DFT results

Compound	Symmetry	System	expt.	Functional	Remark	Result
perovskite MgKF$_3$	-	Sb incorporated on the Mg sublattice, sublattice concentration 1/8	-	DFT (PBE)	-	net spin magnetic moment per cell 1 μB; highest spin magnetic moment among all atomic sites 0.298 μB
SnPbSe$_2$	#166	(11-20) slab, 6.5 Å thick	-	DFT (PBE)	-	surface energy γ 0.5 J/m^2
InBiSe$_2$Te	#160	nanosheet, layer number N = 1	-	optB86b-vdW	-	VBM depth below vacuum 5.4 eV
hexagonal Ag$_2$O	#164	-	-	DFT (PBE)	-	DOS near E$_F$ (about ±0.4 eV) 0.537 states/eV per atom
Ga$_5$P$_2$As$_3$	#160	(11-20) slab, 4.0 Å thick	-	DFT (PBE)	-	avg. NN distance r$_{NN}$ 2.365 Å; vertical distance between the film's topmost and bottommost nuclei 2.616 Å; closest atom–atom distance 2.311 Å
GaInP$_2$	#8	neutral vacant Ga site (site 1 of 3), cell size N$_{atoms}$ = 36	undoped Ga0.5In0.5P (alloy, F-43m): band gap = 1.9 eV (298 K, direct, random alloy (disordered Ga/In))	HSE06 hybrid DFT	-	computed widest gap in the density of states around E$_F$ 0.973 eV; highest spin magnetic moment among all atomic sites 0.296 μB
MoNbS$_2$Se$_2$	#156	neutral antisite S on the Mo sublattice, 24-atom host supercell, chemical potentials taken from the elemental phases	-	LAK	doubtful: it includes the strain energy of another functional's geometry	E$_{form}$ 6.3 eV
Zn$_6$STe$_5$	#1	-	-	DFT (PBE)	-	computed bandgap energy 1.2 eV
Mo$_2$Se$_2$TeS	-	Ta incorporated on the Mo sublattice (next to 2 Mo, 2 S, 3 Se and 1 Te) in a sheet, sublattice concentration 1/12	-	DFT (PBE)	-	energy of substitution -0.5 eV
TiS2	P42/mnm	-	TiS2 (C2/m): volume = 39.12 Å³/atom (diffraction)	DFT (PBEsol)	-	volume 19 A^3/atom
SnO$_2$	#61	neutral vacant Sn site, cell size N$_{atoms}$ = 48	-	HSE06+D3(BJ)-ATM	-	computed gap between the highest occupied and lowest unoccupied levels 0.757 eV; net spin magnetic moment per cell 4 μB; highest spin magnetic moment among all atomic sites 0.753 μB
TiZrGeSi$_3$	#5	-	-	DFT (PBE)	-	volume 16 A^3/atom
Ag$_5$PS$_4$	#36	-	-	SCAN	doubtful: it includes the strain energy of another functional's geometry	formation enthalpy -0.1 eV per atom
FeCo4	C2/m	-	-	DFT (PBEsol)	-	formation enthalpy 0.0 eV per atom
Al$_2$Zn	#164	(10-10) slab, 7.3 Å thick	-	PW91	-	DOS near E$_F$ (about ±0.2 eV) 0.429 states/eV per atom
GeSi4C	P3m1	P substituting for Ge, 1 in 4	-	DFT-LDA	-	DOS near E$_F$ (about ±0.4 eV) 0.156 states/eV per atom
Ga2TeSe	R3m	sheet, 1 layer	-	PBEsol+D3	doubtful	electron affinity χ 4.1 eV
Ge$_3$Si	#44	-	-	SevenNet-0 (machine-learned potential)	-	volume 23 A^3/atom
MnP-type PtGe	-	(100) slab, 8.6 Å thick	-	DFT (PBEsol)	-	avg. NN distance r$_{NN}$ 2.475 Å; vertical distance between the film's topmost and bottommost nuclei 7.701 Å; closest atom–atom distance 2.439 Å
In2Sc3AlN6	Cm	-	-	TPSS	-	computed bandgap energy 1.1 eV
Pd$_2$AsPBr$_2$	#4	-	-	DFT (PBE)	-	volume 23 A^3/atom
ThCr2Si2-type LaCo2P2	I4/mmm	(101) surface, 3.5 Å film	bulk LaCo2P2 (I4/mmm): band gap = 0 eV (a metal, no gap)	DFT (PBEsol)	-	computed bandgap energy 0.0 eV
MoTe2	P21/m	sheet, 2 layers	-	DFT-LDA	-	DOS near E$_F$ (about ±0.2 eV) 0.313 states/eV per atom
Ni$_3$CoFe$_3$	#44	-	-	MACE-MPA-0 (machine-learned potential)	-	formation enthalpy 0.0 eV per atom